{"compound": "(110) ordered Zr0.5Ti0.5O2 surface", "space_group": "I41md", "system": "9.4 Å slab", "method": "PBEsol", "calculated direct band gap [eV]": 2.998, "measured": "bulk Zr0.5Ti0.5O2 (alloy, Pbcn): band gap 3.65 eV (diffuse reflectance at room temperature)"}
{"compound": "Y2IrRh", "space_group": "Fm-3m", "method": "r2SCAN", "length of lattice vector a [Å]": 6.831}
{"compound": "La2Pt4CuSi3", "space_group": "C222", "system": "neutral silicon monovacancy (5-fold site), 40-atom cell, μ_i = μ_i(pure element)", "method": "r2SCAN", "remark": "doubtful", "E_f [eV]": 2.43}
{"compound": "Co4ZnGa3", "space_group": "R-3m", "method": "PET-OMat-S (machine-learned potential)", "lowest zone-center optical phonon frequency (negative if imaginary) [cm-1]": 123.9}
{"compound": "Ti2BN", "space_group": "Cmcm", "system": "(100) surface, 7.8 Å film", "method": "r2SCAN", "DOS within ~0.2 eV of E_F [states/eV per atom]": 0.477}
{"compound": "AgCuAu2Sn2", "space_group": "C2/m", "system": "In substituting for Ag, 1 in 6", "method": "OFR2", "remark": "doubtful: it includes the strain energy of another functional's geometry", "substitution energy E_sub [eV]": 0.14}
{"compound": "Zr3CoRh2Cu3Si6", "space_group": "F222", "method": "r2SCAN", "mass per unit volume [g/cm³]": 6.890, "mean NN distance [Å]": 2.421, "length of lattice vector a [Å]": 5.318, "cell length b [Å]": 10.20, "unit cell dimension c [Å]": 15.96, "avg. distance from Rh to its 8 NNs [Å]": 2.517}
{"compound": "(10-11) Co2Cu2Al surface", "space_group": "R-3m", "system": "4.4 Å slab", "method": "r2SCAN", "remark": "doubtful", "work function [eV]": 4.24}
{"compound": "LuLi3Ag2", "space_group": "C2/m", "method": "SOGGA", "remark": "doubtful: the cell and its end members may not have kept one structure", "energy of mixing ΔE_mix (reference states: LuAg5 and LuLi5, both in space group C2/m) [meV per atom]": -75.85}
{"compound": "(010) Au3Sb2 surface", "space_group": "Ibam", "system": "17.0 Å slab", "method": "r2SCAN", "work function [eV]": 4.55}
{"compound": "Co25Pb2", "space_group": "I4/mmm", "system": "intermediate pair", "method": "PBEsol+DMFT", "long-time d-shell moment in the paramagnet (maximum over sites) [Bohr magnetons]": 1.088, "maximum short-time (τ = 0) d-shell moment [Bohr magnetons]": 1.732}
{"compound": "Mo2Ru3Co3", "space_group": "P-6m2", "system": "chromium dopant on a molybdenum site (site 2 of 2), on 1 of 6 sublattice sites", "method": "HSE06", "substitution energy E_sub [eV]": 1.78}
{"compound": "(100) La2Y2Ge2O surface", "space_group": "I4/mmm", "system": "6.8 Å slab", "method": "r2SCAN", "DOS within ~0.2 eV of E_F [states/eV per atom]": 0.903}
{"compound": "MgAl2GeN4", "space_group": "Pm", "system": "neutral Mg-on-Ge antisite, 32-atom cell", "method": "PBEsol", "calculated maximum bandgap in the neighbourhood of the Fermi energy [eV]": 2.641, "calculated E_LUMO − E_HOMO [eV]": 0.000}
{"compound": "Ga3Se2S", "space_group": "P3m1", "system": "tellurium dopant on a selenium site (site 4 of 4), on 1 of 12 sublattice sites", "method": "DD-RSH-CAM", "calculated maximum bandgap in the neighbourhood of the Fermi energy [eV]": 2.197, "calculated E_LUMO − E_HOMO [eV]": 2.197}
{"compound": "In6AlN7", "space_group": "R3m", "system": "germanium dopant on a nitrogen site (site 5 of 7), doped with 14.3% germanium", "method": "r2SCAN", "length of lattice vector a [Å]": 3.499, "unit cell dimension c [Å]": 64.00, "average distance from the impurity site to the 4 nearest atoms [Å]": 2.648, "ΔV/V (per-atom volumes) [%]": 8.800}
{"compound": "Ca2Pt2GaSn3", "space_group": "Cm", "system": "(010) surface, 4.4 Å film", "method": "r2SCAN", "surface energy [J m-2]": 0.93}
{"compound": "Re4FeSi3", "space_group": "I4/mcm", "method": "PBEsol", "DOS within ~0.4 eV of E_F [states/eV per atom]": 0.742, "near-E_F spin polarization [%]": -10.49, "maximum site-projected spin moment [Bohr magnetons]": 1.319}
{"compound": "(10-10) ZrNi2Sn surface", "space_group": "P63/mmc", "system": "3.7 Å slab", "method": "HSE06", "remark": "doubtful: it includes the strain energy of another functional's geometry", "surface energy [J m-2]": 2.21}
{"compound": "ScInAl2N4", "space_group": "P3m1", "system": "neutral In vacancy, 32-atom cell", "method": "HSEsol", "calculated E_LUMO − E_HOMO [eV]": 0.724, "total spin moment per cell [Bohr magnetons]": 3, "maximum site-projected spin moment [Bohr magnetons]": 0.545}
{"compound": "(11-20) SrMgSe2 surface", "space_group": "R-3m", "system": "10.3 Å slab", "method": "r2SCAN", "electron affinity χ [eV]": 2.34}
{"compound": "Cu3NiTe4", "space_group": "P-43m", "system": "Br substituting for Te, 1 in 16", "method": "PBEsol", "length of lattice vector a [Å]": 5.614, "average distance from the impurity site to the 4 nearest atoms [Å]": 2.765, "ΔV/V (per-atom volumes) [%]": -1.044}
{"compound": "(11-20) Pb3CdS2Se2 surface", "space_group": "R-3m", "system": "10.4 Å slab", "method": "r2SCAN+SOC", "electron affinity χ [eV]": 4.41}
{"compound": "FeCo3B2", "space_group": "Fmm2", "method": "PBEsol", "DOS within ~0.4 eV of E_F [states/eV per atom]": 0.976, "near-E_F spin polarization [%]": -44.92, "maximum site-projected spin moment [Bohr magnetons]": 1.937}